Computed values

Calculations on InS [Pnnm] (+1.5% uniaxial strain along [001]) with DFT-PBEsol (remark: doubtful: it relaxed to a cell whose proportions differ from the given one's by over 8%) yield a cell volume per atom of 23.0 Å³ per atom. In the lab, unstrained InS (Pnnm) shows a volume of 23.29 Å³/atom (diffraction).
With r²SCAN+rVV10, we obtain for Sn3Br4I2 [P-3m1] (biaxially strained by -1% in the (0001) plane) a conduction-band effective mass of 0.51 m_e.